RPBE predicts that tetragonal BaWO4 has a high-frequency dielectric constant ε∞ of 3.22.
revPBE+D3 gives 6H-Ba3ZnSb2O9 a high-frequency dielectric constant ε∞ of 4.33.
r²SCAN0 predicts that Ag6Mo10O33 (#2) has a high-frequency dielectric constant ε∞ of 4.07.
revPBE+D3 predicts that orthorhombic GeS (remark: D3 may have made this false) has a high-frequency dielectric constant ε∞ of 12.0. When GeS (Pnma) is measured, the electronic permittivity is 14.8 (along c).
DFT-PBEsol predicts that brucite Mg(OH)2 has a high-frequency dielectric constant ε∞ of 2.73. In experiments on Mg(OH)2 (P-3m1), the electronic permittivity is 2.5 (brucite, single crystal, along c, square of measured refractive index).
HSE06+D3 predicts that cubic NaClO3 has a high-frequency dielectric constant ε∞ of 2.26. Experimentally, it has an electronic permittivity of 2.26 (square of refractive index, labelled sodium D line).
r²SCAN0 predicts that cubic BaSnO3 (Pm-3m) has a high-frequency dielectric constant ε∞ of 3.85. When it is measured, the electronic permittivity is 3.39 (cubic perovskite, single crystal, melt-grown, ellipsometry).
r²SCAN with independent particles and G0W0's gap predicts that chalcopyrite CdSiAs2 (I-42d) (on the r2SCAN structure) has a high-frequency dielectric constant ε∞ of 10.6. Experimentally, CdSiAs2 (I-42d) has an electronic permittivity of 11.6 (in the basal plane).
r²SCAN with independent particles and HSE06's gap predicts that wakefieldite (YVO4) (on the r2SCAN structure) has a high-frequency dielectric constant ε∞ of 4.10.
r²SCAN0 predicts that B1 RbBr has a high-frequency dielectric constant ε∞ of 2.34. When RbBr (Fm-3m) is measured, the electronic permittivity is 2.3 (NaCl type, infrared reflectivity oscillator fit).
DFT-r2SCAN gives BaTm2ZnO5 (Pnma) a high-frequency dielectric constant ε∞ of 4.17.
r²SCAN+D3 gives RTA (RbTiO(AsO4)) a high-frequency dielectric constant ε∞ of 3.60.